Computed values

RuCoNa2O4 [No. 12], under biaxial strain of +2.4% in the (100) plane, other dimensions fixed
functional: GGA-PBE
density of states within about 0.2 eV of the Fermi level: 0.629 states/eV per atom
spin polarisation near the Fermi level: -78.62 %
largest spin moment on one atom: 2.580 μB
energy relative to the unstrained cell: 10.15 meV/atom
mean in-plane stress, positive in tension: 5.635 GPa

SiC (silicon carbide) [No. 156]
functional: GGA-PBEsol
density of states within about 0.2 eV of the Fermi level: 0.314 states/eV per atom

Si5Ge3Sn2 [No. 160], at 1 gigapascals
functional: GGA-PBEsol
density of states within about 0.2 eV of the Fermi level: 0.198 states/eV per atom

B2 MnNi [No. 221], at 20 gigapascals
functional: GGA-PBE
density of states within about 0.2 eV of the Fermi level: 0.765 states/eV per atom
mean Fermi velocity: 3.533 10⁵ m/s
spin polarisation near the Fermi level: -63.54 %
largest spin moment on one atom: 3.276 μB

PdIn2Sn2 [I4mm]
functional: GGA-PBEsol
density of states within about 0.2 eV of the Fermi level: 0.484 states/eV per atom

BaSi2 (barium disilicide) [No. 191]
functional: PBE+D3(BJ)
density of states within about 0.2 eV of the Fermi level: 0.582 states/eV per atom
mean Fermi velocity: 5.548 10⁵ m/s

TaWMoNi [F-43m]
functional: PW91
density of states within about 0.2 eV of the Fermi level: 1.150 states/eV per atom
mean Fermi velocity: 2.750 10⁵ m/s

MoW2TaP4 [No. 8]
functional: GGA-PBE
density of states within about 0.2 eV of the Fermi level: 0.429 states/eV per atom

rock-salt NbC [Fm-3m], at 10 GPa
functional: GGA-PBE
density of states within about 0.2 eV of the Fermi level: 0.357 states/eV per atom
mean Fermi velocity: 8.252 10⁵ m/s
enthalpy relative to the zinc blende structure: -752.9 meV/atom

NiFeP2I2 [No. 6], at 6 gigapascals
functional: GGA-PBEsol
density of states within about 0.2 eV of the Fermi level: 0.549 states/eV per atom

L10 iron platinum [No. 123], -1% isotropic strain within the (001) plane
functional: r²SCAN
density of states within about 0.2 eV of the Fermi level: 0.591 states/eV per atom
mean Fermi velocity: 5.668 10⁵ m/s
spin polarisation near the Fermi level: -52.82 %
largest spin moment on one atom: 3.218 μB
energy relative to the unstrained cell: 2.415 meV/atom
mean in-plane stress, positive in tension: -2.867 GPa
experiment: FePt (P4/mmm): ordered moment 2.8 μB (for Fe, by neutron diffraction, on a bulk sample)

CrCa2O4 [No. 139], -1.5% isotropic strain within the (001) plane
functional: GGA-PBE
density of states within about 0.2 eV of the Fermi level: 0.311 states/eV per atom
spin polarisation near the Fermi level: 87.47 %
largest spin moment on one atom: 1.715 μB
energy relative to the unstrained cell: 5.202 meV/atom
mean in-plane stress, positive in tension: -4.777 GPa

Mo3HfN4 [No. 164], strained +2.25% in shear between [1-100] and [0001]
functional: GGA-PBEsol
density of states within about 0.2 eV of the Fermi level: 0.363 states/eV per atom
energy relative to the unstrained cell: 4.362 meV/atom
shear stress: 6.098 GPa

Al2Ag3Ni3 [No. 25]
functional: GGA-PBE
density of states within about 0.2 eV of the Fermi level: 0.556 states/eV per atom

Ga3InPSb3 [No. 160]
functional: GGA-PBE
remark: doubtful
density of states within about 0.2 eV of the Fermi level: 0.026 states/eV per atom

Mo3W [No. 10], uniaxial strain ∥ [001]: +2.4%
functional: SCAN
density of states within about 0.2 eV of the Fermi level: 0.504 states/eV per atom
mean Fermi velocity: 7.778 10⁵ m/s

WHfSe2Te2 [P-6m2]
functional: rev-vdW-DF2
remark: doubtful
density of states within about 0.2 eV of the Fermi level: 0.651 states/eV per atom

In3Ag3Au2 [No. 25], under uniaxial strain of -4.5% in the [100] direction, other dimensions fixed
functional: vdW-DF-cx
density of states within about 0.2 eV of the Fermi level: 0.264 states/eV per atom

ZnCu3NiCo3 [No. 187], at 8 gigapascals
functional: DFT-LDA
density of states within about 0.2 eV of the Fermi level: 0.758 states/eV per atom
spin polarisation near the Fermi level: -52.57 %
largest spin moment on one atom: 1.476 μB

half-Heusler MnNiSb [F-43m]
functional: GGA-PBEsol
density of states within about 0.2 eV of the Fermi level: 0.255 states/eV per atom
mean Fermi velocity: 7.831 10⁵ m/s
spin polarisation near the Fermi level: 94.91 %
largest spin moment on one atom: 3.650 μB
experiment: ordered moment 3.85 μB (half-Heusler, for Mn, spin moment only, XMCD sum rules)

Ga3PAsSb [P3m1], +0.75% biaxial strain in the (0001) plane
functional: GGA-PBEsol
density of states within about 0.2 eV of the Fermi level: 0.033 states/eV per atom
energy relative to the unstrained cell: 1.051 meV/atom
mean in-plane stress, positive in tension: 1.062 GPa

BC8 tin
functional: GGA-PBE
density of states within about 0.2 eV of the Fermi level: 0.318 states/eV per atom
energy relative to the diamond structure: 84.51 meV/atom

Ni2Rh2LaSm [No. 44]
functional: GGA-PBEsol
density of states within about 0.2 eV of the Fermi level: 2.138 states/eV per atom
spin polarisation near the Fermi level: 73.90 %
largest spin moment on one atom: 5.377 μB

Cu (copper)
functional: rev-vdW-DF2
density of states within about 0.2 eV of the Fermi level: 0.297 states/eV per atom
mean Fermi velocity: 11.01 10⁵ m/s